Crystal  Space group  System  Theory  Remark  Result  expt.
PdAl5  I4/mcm  -  HSEsol  -  V/N 16.6 Å3/atom  -
HfSiC2  P63mc, No. 186  -  PBEsol  -  B0 173 GPa  -
Re3Sn  Pm-3n  -  HSE06  -  V/N 15.9 Å3/atom  -
Ba3SrHf2SeS7  P1, No. 1  -  r²SCAN  doubtful  electron band mass 2.29 m_0  -
t-ZrO2  -  -  r²SCAN  -  lattice parameter along the a axis 3.601 Å; cell parameter along the c axis 5.228 Å; theoretical density 6.036 g/cm³; average nearest-neighbor distance 2.074 Å; shortest bond length from Zr to its first coordination sphere 2.074 Å; distance from zirconium to the furthest atom in its first coordination sphere 2.074 Å  a = 3.592, c = 5.179 Å (diffraction), density = 6.1 g/cm³ (tetragonal, high-temperature form)
ScGa2AlN4  Pmm2, No. 25  -  N12  -  electron band mass 0.32 m_0  -
LaYAgZn  F-43m  -  PET-MAD-S 1.6 (machine-learned potential)  -  G_Hill 20.43 GPa; Young's modulus (Voigt–Reuss–Hill average) 54.44 GPa; elastic constant C11 72.95 GPa; elastic constant C12 44.65 GPa; elastic constant C44 26.14 GPa; Hill-averaged Poisson ratio 0.332  -
IrIn6  P4/mmm, No. 123  pressurized to 3 GPa  r²SCAN  -  V/N 23.0 Å3/atom  -
CaMgSbH  P4/nmm, No. 129  -  LDA+SOC  -  V/N 19.4 Å3/atom  -
In5GaAs2Sb4  P3m1, No. 156  -  PET-OMat-S (machine-learned potential)  -  lowest optical phonon frequency at Γ (imaginary shown as negative) 21.33 cm⁻¹  -
BaMgS2O8  R-3  +2.4% biaxial strain in the (10-10) plane  MN12-L  -  computed Eg 6.53 eV  -
LaCO3F  P-62m, No. 189  -  HSE06  -  computed min. direct gap 7.031 eV  -
Pb5Se4Te  R-3m  -2% biaxial strain in the (0001) plane  SevenNet-0 (machine-learned potential)  -  lowest optical phonon frequency at Γ (imaginary shown as negative) 27.23 cm⁻¹  -
Sb3Se2  R-3m, No. 166  -  r²SCAN  -  lowest optical phonon frequency at Γ (imaginary shown as negative) 29.90 cm⁻¹  -
MgAl2Se4  I-42m  -  r2SCAN+D3(BJ)  doubtful: it includes the strain energy of another functional's geometry  E_f -1.14 eV per atom  -
KIrTe2  P-3m1, No. 164  -  r²SCAN  -  theoretical density 7.149 g/cm³; average nearest-neighbor distance 2.901 Å; lattice parameter along the a axis 4.110 Å; cell parameter along the c axis 7.724 Å; mean bond length between the K site and its 8 nearest neighbours 3.590 Å  -
Sr2CoO3  Immm, No. 71  -  BEEF-vdW  -  net spin moment 0.25 μB per atom  -
Be2Ge2P3Sb  C2, No. 5  -  LAK  doubtful: it includes the strain energy of another functional's geometry  E_f -0.18 eV per atom  -
Ba4SnSiTe8  Pm, No. 6  -  HSE06  -  computed min. direct gap 1.516 eV  -
Cd4STe3  P3m1, No. 156  -  LDA  -  E_f -0.41 eV per atom  -
Ti2NiB2  Cmmm, No. 65  -  PBEsol  -  V/N 10.3 Å3/atom  -
CdZn3Te4  P-4m2, No. 115  ε_biax = -1.6% in the (001) plane  PBEsol  without LO-TO splitting  ω_max(Γ) 198 cm⁻¹  -
Zr3SSeTe4  P3m1, No. 156  ε_biax = -1% in the (0001) plane  LDA  -  V/N 25.7 Å3/atom  -
Mg2HgZnTe4  Pmm2, No. 25  -  PBEsol  without LO-TO splitting  ω_max(Γ) 261 cm⁻¹  -
CsGaSe2  C2/c  at 1.5 GPa  r²SCAN  without LO-TO splitting  ω_max(Γ) 294 cm⁻¹  -
BaSrLa2Pt8  Immm, No. 71  -  BEEF-vdW  -  E_f -0.92 eV per atom  -
Cu2Al2SeS3  C2  +2% uniaxial strain along [010], other dimensions held  r²SCAN  -  lowest optical phonon frequency at Γ (imaginary shown as negative) 75.97 cm⁻¹  -
Ba2CuAgGe6  Amm2  -  rev-vdW-DF2  -  V/N 23.2 Å3/atom  -
SrMg2Pd  R3m, No. 160  -  HSE06  -  computed Eg 0.00 eV  -
MgAu2SnTe4  I-4, No. 82  -  HSE06  -  E_f -0.35 eV per atom  -
Ti4Ru  I4/m, No. 87  -  r2SCAN+rVV10  -  average DOS within approximately ±0.2 eV of the Fermi level 1.244 states/eV per atom  -
Al4NPAs2  P-42m, No. 111  ε_biax = +1% in the (001) plane  GFN1-xTB (tight binding)  -  total energy per atom referenced to zero strain 1.128 meV atom⁻¹; average of the two in-plane principal stresses (tension taken as positive) 0.934 GPa  -